DFT results

When α-molybdenum diboride ([1-100] axis strained uniaxially by -1%) is calculated with HISS, the electronic density of states near the Fermi level (within about 0.2 eV) is 0.392 states/eV per atom, the average vF is 7.977 10⁵ m/s, the E(ε) − E(0) is 1.520 meV/atom and the stress along the uniaxial loading direction (positive for tension) is -5.546 GPa.

We ran r2SCAN on hexagonal TiMoMgC (space group P6_3mc, hexagonal) (fixed TiMoInC cell) and found that its electronic density of states near the Fermi level (within about 0.2 eV) is 0.685 states/eV per atom.

When trigonal Ag8Cu (space group P-3m1, trigonal) is calculated with r2SCAN, the electronic density of states near the Fermi level (within about 0.2 eV) is 0.260 states/eV per atom.

When orthorhombic Al5N3PAs (space group Imm2, orthorhombic) is calculated with PBEsol+D3(BJ), the electronic density of states near the Fermi level (within about 0.2 eV) is 0.048 states/eV per atom.

We ran LDA on tetragonal BaMgAg5P2 (space group P4/mmm, tetragonal) (remark: doubtful) and found that its electronic density of states near the Fermi level (within about 0.2 eV) is 0.288 states/eV per atom.

When CuNiSn (space group P-62m) is calculated with HSE06, the electronic density of states near the Fermi level (within about 0.2 eV) is 0.355 states/eV per atom.

When NbMo4Co (space group F-43m) is calculated with LDA (remark: not the ground state), the electronic density of states near the Fermi level (within about 0.2 eV) is 1.607 states/eV per atom, the spin polarisation in the vicinity of the Fermi level is -17.44 % and the maximum spin magnetic moment on a single atom is 1.161 μB.

We ran LDA on Zr2PdSi2 (space group Immm) (at 4.5 GPa) and found that its electronic density of states near the Fermi level (within about 0.2 eV) is 0.628 states/eV per atom.

We ran optB88-vdW on hexagonal YPt2Si (space group P6_3/mmc, hexagonal) and found that its electronic density of states near the Fermi level (within about 0.2 eV) is 0.435 states/eV per atom.

When tetragonal Fe6GaTl (space group P4/mmm, tetragonal) (-0.75% (001) biaxial strain) is calculated with HSE06, the electronic density of states near the Fermi level (within about 0.2 eV) is 0.351 states/eV per atom, the spin polarisation in the vicinity of the Fermi level is -28.01 % and the maximum spin magnetic moment on a single atom is 2.981 μB.

When tetragonal Sr3Zn (space group P4/mmm, tetragonal) (+2% (001) biaxial strain) is calculated with HSE06, the electronic density of states near the Fermi level (within about 0.2 eV) is 0.640 states/eV per atom and the average vF is 5.304 10⁵ m/s.

We ran HISS on hexagonal FeCo4Pt (space group P6/mmm, hexagonal) (+3% shear deformation between [0001] and [11-20]) and found that its electronic density of states near the Fermi level (within about 0.2 eV) is 0.261 states/eV per atom, its spin polarisation in the vicinity of the Fermi level is -22.18 % and its maximum spin magnetic moment on a single atom is 3.367 μB.

We ran r2SCAN on XA-type Fe2CoSi and found that its electronic density of states near the Fermi level (within about 0.2 eV) is 0.519 states/eV per atom, its average vF is 3.848 10⁵ m/s, its spin polarisation in the vicinity of the Fermi level is -7.36 %, its maximum spin magnetic moment on a single atom is 2.825 μB and its local orbital moment on the most magnetic species is 0.024 μB.

When tetragonal MgCuSTe (space group P4/mmm, tetragonal) (at 4.5 GPa) is calculated with r2SCAN, the electronic density of states near the Fermi level (within about 0.2 eV) is 0.376 states/eV per atom and the average vF is 5.568 10⁵ m/s.

When D03-ordered triiron aluminide is calculated with PBEsol+SOC, the electronic density of states near the Fermi level (within about 0.2 eV) is 0.878 states/eV per atom, the maximum spin magnetic moment on a single atom is 2.334 μB and the largest magnitude of the atomic orbital moment μL is 0.063 μB. Experimentally, it has an ordered moment of 1.46 μB (for Fe, Fe II site, average).

We ran r²SCAN+rVV10 on tetragonal Hf2GeAs3 (space group P-4m2, tetragonal) and found that its electronic density of states near the Fermi level (within about 0.2 eV) is 0.294 states/eV per atom.

We ran PBEsol on cubic YPd2 (space group Fd-3m, cubic) (remark: doubtful: two programs disagree under PBEsol) and found that its electronic density of states near the Fermi level (within about 0.2 eV) is 0.486 states/eV per atom.

When Ta8Ni (space group I4/mmm) is calculated with r2SCAN, the electronic density of states near the Fermi level (within about 0.2 eV) is 0.802 states/eV per atom.

We ran mBEEF on orthorhombic CoAg2Al2 (space group Imm2, orthorhombic) and found that its electronic density of states near the Fermi level (within about 0.2 eV) is 0.391 states/eV per atom.

When hexagonal Lu3NiGa2Zn3 (space group P-62m, hexagonal) is calculated with r2SCAN, the electronic density of states near the Fermi level (within about 0.2 eV) is 0.586 states/eV per atom.

When tetragonal Mg2TiVIr2Zn2 (space group P-4m2, tetragonal) is calculated with LDA (VWN), the electronic density of states near the Fermi level (within about 0.2 eV) is 0.714 states/eV per atom.

When GaSnBi (space group I4mm) (+0.5% biaxial strain in the (100) plane) is calculated with mBEEF, the electronic density of states near the Fermi level (within about 0.2 eV) is 0.490 states/eV per atom and the average vF is 11.22 10⁵ m/s.

We ran HSE06 on tetragonal LaAu4Zn3 (space group P4/mmm, tetragonal) and found that its electronic density of states near the Fermi level (within about 0.2 eV) is 0.366 states/eV per atom.

We ran LDA on ZrVS4 (space group P-3m1) and found that its electronic density of states near the Fermi level (within about 0.2 eV) is 0.355 states/eV per atom, its spin polarisation in the vicinity of the Fermi level is 39.73 %, its maximum spin magnetic moment on a single atom is 0.835 μB, its spin-orbit-induced magnetic anisotropy energy (positive for an easy axis) is -0.003 meV/atom, its K_MCA (> 0 for an easy axis) is -0.022 MJ/m³ and its local orbital moment on the most magnetic species is -0.008 μB.

When Sn5C3Ge2 (space group P3m1) is calculated with r2SCAN, the electronic density of states near the Fermi level (within about 0.2 eV) is 0.162 states/eV per atom.

We ran r2SCAN on UIrAl (space group P-62m) and found that its electronic density of states near the Fermi level (within about 0.2 eV) is 0.841 states/eV per atom, its spin polarisation in the vicinity of the Fermi level is 32.24 % and its maximum spin magnetic moment on a single atom is 1.912 μB. Experiment gives it an ordered moment of 0.93 μB (for U, give or take 0.1, at a low temperature, by neutron diffraction, on a single crystal).

When Nb4GaC2As (space group P-6m2) (at 3 GPa) is calculated with PBEsol, the electronic density of states near the Fermi level (within about 0.2 eV) is 0.344 states/eV per atom.

When 4H-Ag (space group P63/mmc) (-3% uniaxial strain along [0001], other dimensions held) is calculated with AM05, the electronic density of states near the Fermi level (within about 0.2 eV) is 0.275 states/eV per atom and the average vF is 13.49 10⁵ m/s.

When cubic CoIn2 (space group Fm-3m, cubic) (fixed PdIn2 cell) is calculated with LDA, the electronic density of states near the Fermi level (within about 0.2 eV) is 0.897 states/eV per atom, the average vF is 4.668 10⁵ m/s and the maximum spin magnetic moment on a single atom is 0.000 μB.

We ran SCAN on hexagonal Ti6Ge2Pt (space group P-62m, hexagonal) (fixed Ti6Ge2Si cell) and found that its electronic density of states near the Fermi level (within about 0.2 eV) is 1.219 states/eV per atom.

When Ta4AlPb (space group I422) is calculated with vdW-DF3-opt2, the electronic density of states near the Fermi level (within about 0.2 eV) is 0.784 states/eV per atom.

When Fe5Pt4Pd (space group Pmmm) is calculated with PBEsol+SOC, the electronic density of states near the Fermi level (within about 0.2 eV) is 0.663 states/eV per atom, the maximum spin magnetic moment on a single atom is 2.862 μB and the largest magnitude of the atomic orbital moment μL is 0.068 μB.